Computed values

[SevenNet-l3i5+D3(BJ) (machine-learned potential)] Al4S4TeSe (Cm): incompressibility = 32 GPa
[rMS-RPBEl] HfRh₂Co (P4/mmm, tetragonal), point defect Co_Hf⁰, supercell size: 32 atoms: density of electronic states g(E) within roughly 0.4 eV on either side of the Fermi level = 0.784 states/eV per atom, spin polarisation in the vicinity of the Fermi level = -23.47 %, net μ_spin per cell = 22.6 Bohr magnetons, maximum spin magnetic moment on a single atom = 2.174 Bohr magnetons
[r²SCAN+rVV10] MnTe2 (P-3m1): incompressibility = 35 GPa; vs measured: MnTe2 (Pa-3): bulk modulus = 34.6 GPa (high-pressure neutron powder diffraction)
[HSE06 hybrid DFT] FrLiPo (P4/nmm, tetragonal), point defect Cuᵢ⁰, supercell size: 24 atoms (remark: doubtful: the moment doesn't fit the electron count, so bands are partly filled on this k-mesh): calculated maximum gap around the Fermi energy = 0.417 eV, calculated energy gap between occupied and unoccupied states = 0.000 eV, net μ_spin per cell = 0.751 Bohr magnetons, maximum spin magnetic moment on a single atom = 0.208 Bohr magnetons
[r²SCAN+SOC] Ti₃W₃Al₂ (R32, rhombohedral), (101̄0) face, d_slab = 10.2 Å (remark: doubtful: it includes the strain energy of another functional's geometry): surface energy per unit area = 2.39 J/m2
[SOGGA] PtTeCl₂, point defect V_Pt⁰ in a sheet, supercell size: 32 atoms: calculated maximum gap around the Fermi energy = 0.823 eV, calculated energy gap between occupied and unoccupied states = 0.823 eV
[PET-MAD-S 1.6 (machine-learned potential)] CsRbBr2F2 (I4mm), (100) surface, 4.2 Å film: surface energy per unit area = 0.24 J/m2
[r2SCAN meta-GGA] LuPd₂Si (Pnma, orthorhombic), point defect Sb_Si, on 1 of 8 sublattice sites: density of electronic states g(E) within roughly 0.4 eV on either side of the Fermi level = 0.361 states/eV per atom
[BEEF-vdW] IrNi₄Zn₅ (P4/mmm, tetragonal), (110) face, d_slab = 8.3 Å (remark: doubtful): density of electronic states g(E) within roughly 0.2 eV on either side of the Fermi level = 0.556 states/eV per atom
[r²SCAN+rVV10] Ba₃NiO₄ (R3̄c, rhombohedral), point defect Zn_Ni, on 1 of 4 sublattice sites (remark: doubtful: it includes the strain energy of another functional's geometry): substitution energy E_sub = -1.11 eV
[r2SCAN meta-GGA] MgTl2SiSe4 (I-42m): E_form = -0.79 eV per atom
[r²SCAN+SOC] Y₂AuZn₃Ga₄ (C222, orthorhombic), point defect Cd_Ga (site 1 of 3), on 1 of 12 sublattice sites: density of electronic states g(E) within roughly 0.4 eV on either side of the Fermi level = 0.306 states/eV per atom
[DFT (PBEsol)] VRhNiZn (P4mm), (110) surface, 7.7 Å film: work function = 4.87 eV
[r2SCAN meta-GGA] NbRhSb (F4̄3m, cubic), (110) face, d_slab = 8.7 Å: IP = 4.57 eV
[DFT (PBEsol)] Cd2Cu3Si (P63/mmc): cell volume per atom = 14.3 Å³/atom
[r2SCAN meta-GGA] ordered Al₀.₂In₀.₂Ga₀.₆P (Cm, monoclinic) (remark: doubtful): electron effective mass m* = 0.38 m₀
[HSE06 hybrid DFT] Pd₈Al₇Ir (P1, triclinic), near pair: density of electronic states g(E) within roughly 0.4 eV on either side of the Fermi level = 0.280 states/eV per atom
[GW (G₀W₀@r²SCAN)] BeAs₂ (P2₁/c, monoclinic), point defect V_As⁰ (site 3 of 4), supercell size: 48 atoms: calculated maximum gap around the Fermi energy = 0.484 eV, calculated energy gap between occupied and unoccupied states = 0.484 eV
[r2SCAN meta-GGA] Zr₃TiN (C2/m, monoclinic): density of electronic states g(E) within roughly 0.4 eV on either side of the Fermi level = 0.932 states/eV per atom
[optB86b-vdW] Au3Ag4 (C2/m): density of electronic states g(E) within roughly 0.2 eV on either side of the Fermi level = 0.271 states/eV per atom
[DFT-LDA] chalcopyrite AgGaS2 (I-42d), (110) surface, 12.0 Å film (remark: doubtful: it includes the strain energy of another functional's geometry): surface energy per unit area = 0.55 J/m2
[DFT (PBEsol)] IrZnGa₄ (I4/mcm, tetragonal), point defect V_Ir⁰, 24-atom supercell, referenced to the pure elements: energy of formation = 1.89 eV
[r2SCAN meta-GGA] Fe₂CoPt₂Ni₃ (P4mm, tetragonal), point defect Ni_Fe⁰ (next to 4 Co, 4 Ni and 4 Pt), supercell size: 32 atoms: average displacement of first-nearest-neighbor atoms away from the defect site = -0.003 angstrom, maximum host-atom displacement = 0.017 angstrom
[r2SCAN meta-GGA] VW₂B₂ (P4/mbm, tetragonal), point defect Ti_V, on 1 of 6 sublattice sites: substitution energy E_sub = -0.08 eV
[r2SCAN meta-GGA] Ag₂BiSbF₈ (I4/mmm, tetragonal): crystal density = 6.518 g/cm³, avg. NN distance rNN = 2.361 angstrom, length of lattice vector a = 5.531 angstrom, cell parameter along the c axis = 11.63 angstrom, mean nearest-neighbour (NN) distance of bismuth for a coordination number of 8 = 2.378 angstrom, mean nearest-neighbour (NN) distance of antimony for a coordination number of 8 = 2.321 angstrom
[PET-OMat-S (machine-learned potential)] Hf₆InSb (Pm3̄, cubic), point defect Bi_Sb, on 1 of 4 sublattice sites: substitution energy E_sub = 0.86 eV
[DFT (PBEsol)] BaAuO₂ (C2/m, monoclinic): density of electronic states g(E) within roughly 0.4 eV on either side of the Fermi level = 1.075 states/eV per atom
[DFT-LDA] L12 Fe₃Ga, point defect Sn_Ga, on 1 of 8 sublattice sites: density of electronic states g(E) within roughly 0.4 eV on either side of the Fermi level = 0.803 states/eV per atom, spin polarisation in the vicinity of the Fermi level = -27.59 %, net μ_spin per cell = 54.48 Bohr magnetons, maximum spin magnetic moment on a single atom = 2.285 Bohr magnetons
[DFT (PBEsol)] Sr2Bi2O2S3 (C2/m), (010) surface, 5.9 Å film: conduction band minimum below the vacuum level = 3.53 eV
[r2SCAN meta-GGA] RhCo4 (R-3m), (10-11) surface, 8.8 Å film (remark: doubtful: it includes the strain energy of another functional's geometry): surface energy per unit area = 2.40 J/m2
[HSE06 hybrid DFT] Mg2SiO4 (Cmc21), Cd substituting for Mg (4-fold site), 1 in 20 (remark: doubtful: two programs disagree under PBEsol): substitution energy E_sub = 4.12 eV
[MACE-MPA-0 (machine-learned potential)] Cu₄In₂SnSb (Pm, monoclinic): GH = 15.84 GPa, Young's modulus (Voigt–Reuss–Hill average) = 44.15 GPa, maximum phonon frequency at Γ (simulation cell) = 167.8 1/cm, excess enthalpy over a mechanical mixture of Pmc21 Cu₂InSn and Pmc21 Cu₂InSb = -0.473 meV per atom, Voigt-Reuss-Hill Poisson ratio ν_VRH = 0.394, polycrystalline longitudinal sound velocity = 3.349 km/s